Simulation summary

At the HSE06 level, a (110) slab of InN$_{2}$Sc in P4/mmm (t$_{film}$ = 9.1 Å) shows a CBM depth below vacuum of 3.30 eV. According to PBEsol, InAlSe3 in R3c has a minimum optical phonon frequency ω$_{min}$ at the Γ point (imaginary modes negative) of 65.48 cm^-1. According to PBEsol, a neutral silicon vacancy defect ($\mathrm{Vac_{Si}}$) in Pt$_{2}$Si in Fmmm (24-atom simulation cell, +1.2% equibiaxial strain parallel to (110)) has a D(E) averaged from about 0.4 eV below to about 0.4 eV above E$_{F}$ of 0.315 states/eV per atom. At the PW91 level, a neutral silicon-on-molybdenum antisite ($\mathrm{Si_{Mo}}$) in MoSi$_{4}$W in P4/mmm (24 atoms/cell) shows a D(E) averaged from about 0.4 eV below to about 0.4 eV above E$_{F}$ of 0.283 states/eV per atom. At the PBE level, a free-standing 2D crystal of Br$_{3}$Cr shows a lattice constant a of 6.436 Å, an average nearest-neighbour interatomic distance of 2.520 Å, a height difference Δz between the highest and lowest atoms of 2.879 Å and an average nearest-neighbor distance around Cr (CN = 6) of 2.520 Å. According to r2SCAN+D3(BJ)-ATM, Nb$_{2}$O$_{8}$ScY in P2 (remark: doubtful) has a harmonic mean of the directional hole effective masses of 1.878 m₀. At the PBE level, the (110) surface of PbGe in F-43m (11.4 Å film) shows an average nearest-neighbour interatomic distance of 2.777 Å, a height difference between the highest and lowest nuclei in the film of 9.786 Å and a minimum nearest-neighbour distance of 2.750 Å. According to PBEsol, a (100) slab of NiSi$_{2}$ in I4/mcm (t$_{film}$ = 8.2 Å) has a surface energy σ of 1.51 J m⁻². At the PET-OMat-S (machine-learned potential) level, a boron-for-carbon substitution ($\mathrm{B_{C}}$) (next to 3 Si and 1 Sn) in C$_{3}$GeSi$_{3}$Sn in P3m1 (site fraction 1/12) shows an energy of substitution of -0.94 eV. At the PBEsol level, Mo substituting for Ta (site 1 of 2) in TiTa4VC4 in C2/m (25% Mo) shows a lattice constant a of 14.51 Å, a lattice constant b of 3.066 Å, a unit cell dimension c of 5.312 Å, an average bond length at the dopant site (3 nearest neighbors) of 2.086 Å and a per-atom volume change ΔV/V$_{0}$ of -1.917 %. According to PBE, Ag$_{2}$CuSn in Pmn2$_{1}$ (remark: doubtful: it includes the strain energy of another functional's geometry) has a formation energy of 0.05 eV atom⁻¹. At the PBEsol level, ZnSiN2 in P3m1 shows a B$_{0}$ of 186 GPa. At the PBEsol+D3(BJ) level, rhombohedral AlIn2GaO6 in R3 (remark: doubtful: it includes the strain energy of another functional's geometry) shows a ΔE$_{mix}$ vs. R3 AlIn$_{3}$O$_{6}$ and R3 AlGa$_{3}$O$_{6}$ of 1.772 meV atom⁻¹. According to r2SCAN, C15 Pd$_{2}$Sr has a D(E) averaged from about 0.4 eV below to about 0.4 eV above E$_{F}$ of 0.377 states/eV per atom. At the PBEsol level, an aluminum-for-germanium substitution ($\mathrm{Al_{Ge}}$) in CGeTi$_{2}$ MAX phase in P6$_{3}$/mmc (doped with 25% aluminum) shows a D(E) averaged from about 0.4 eV below to about 0.4 eV above E$_{F}$ of 0.393 states/eV per atom. At the GLLB-SC level, zinc-blende CdS in F-43m shows a calculated minimum direct band gap of 2.359 eV. In experiments on it, the band gap is 2.4 eV (zincblende, 300 K, direct). According to mBJ, a Zn-on-B substitution in monoclinic B2AlSb3 in Cm, No. 8 (1 out of 10) has a calculated maximum gap around the Fermi energy of 0.669 eV and a calculated energy gap between occupied and unoccupied states of 0.000 eV. At the LDA level, a free-standing 2D crystal of orthorhombic GeS (1 layer thick) shows an ionization potential of 5.14 eV. Measurements on GeS (orthorhombic (GeS-type, Pnma)) find an ionisation energy of 5.7 eV (photoemission). According to HSE03, a free-standing 2D crystal of CdCl2-type Cl$_{2}$Co (1 layer thick) has a calculated band gap of 3.92 eV. When Cl2Co (R-3m) is measured, the band gap is 3.9 eV (film, 1 layer, scanning tunnelling spectroscopy at low temperature). At the LAK level, a (11$\bar{2}$0) slab of CsInO$_{2}$ in P6$_{3}$/mmc (t$_{film}$ = 6.8 Å) shows an ionization potential of 4.40 eV. At the r2SCAN level, a (10$\bar{1}$1) slab of Ca$_{2}$P in R$\bar{3}$m (t$_{film}$ = 10.6 Å) (remark: doubtful: it includes the strain energy of another functional's geometry) shows a surface energy σ of 0.59 J m⁻². According to PBE0@PBE, a free-standing 2D crystal of Hf$_{2}$S$_{3}$Se in Cm (2L) has a calculated minimum direct band gap of 2.514 eV. According to r2SCAN, BiVP2Br2 in Pm has a magnetization M of 0.06 μB/atom. At the PBE+D3(BJ) level, a free-standing 2D crystal of Bi$_{3}$SbTe$_{6}$ in Cm (2L) (remark: doubtful) shows a CBM depth below vacuum of 4.42 eV.